DFT results

According to DFT (r2SCAN), Ba3MgTaNbO9 in P3m1 (remark: signs depend on the cell's orientation) has a piezoelectric stress coefficient e15 of 0.31 C/m2, a piezoelectric stress coefficient e22 of 0.25 C/m2, a piezoelectric stress coefficient e31 of 0.19 C/m2 and a piezoelectric stress coefficient e33 of 0.19 C/m2.

According to DFT (r2SCAN), B2CS in I-42d, #122 (at 300 K) has a phononic part of the thermal conductivity for heat flow along the crystallographic a axis of 130 W/m-K, a phonon thermal conductivity along b of 130 W/m-K and a lattice thermal conductivity along the c axis of 150 W/m-K.

When GeO2 (P42/mnm) is measured, the thermal conductivity is 52.9 W/(m K) (film, 1100 nm, along c, 300 K, time-domain thermoreflectance). At the DFT (r2SCAN) level, α-cristobalite GeO2 (at 300 K) shows a phononic part of the thermal conductivity for heat flow along the crystallographic a axis of 5.5 W/m-K, a phonon thermal conductivity along b of 5.5 W/m-K and a lattice thermal conductivity along the c axis of 9.1 W/m-K.

At the r2SCAN+rVV10 level, CrGeTe3 in R-3 (at 600 K) shows a phononic part of the thermal conductivity for heat flow along the crystallographic a axis of 5.7 W/m-K, a phonon thermal conductivity along b of 5.7 W/m-K and a lattice thermal conductivity along the c axis of 0.76 W/m-K.

According to r2SCAN+rVV10, Cs2LiScCl6 in R-3m, #166 has an upper limit of the phonon spectrum of 366 cm^-1, a highest zone-centre LO frequency of 366 cm^-1, a phonon band centre of 150 cm^-1, a TD derived from the average phonon frequency of 287 K, a widest gap in the phonon density of states of 10 cm^-1 and a zero-point energy of 27.9 meV/atom.

According to DFT (r2SCAN), AgInZrS4 in Imma, #74 (at 300 K) has a 50% thermal conductivity accumulation frequency at 100 nm grain size of 40 cm^-1 and a 90% thermal conductivity accumulation frequency at 100 nm grain size of 177 cm^-1.

At the r2SCAN+rVV10 level, monoclinic Fe3Se4 shows a vibrational free energy at 50 K of 25 meV/atom, a vibrational free energy at 100 K of 21 meV/atom, a vibrational free energy at 200 K of -2 meV/atom, a vibrational free energy at 298 K of -35 meV/atom, a vibrational free energy at 600 K of -182 meV/atom and a vibrational free energy at 1000 K of -436 meV/atom.

At the r2SCAN+rVV10 level, SbSe in P-3m1, #164 shows a vibrational free energy at 50 K of 18 meV/atom, a vibrational free energy at 100 K of 10 meV/atom, a vibrational free energy at 200 K of -19 meV/atom, a vibrational free energy at 298 K of -60 meV/atom, a vibrational free energy at 600 K of -231 meV/atom and a vibrational free energy at 1000 K of -518 meV/atom.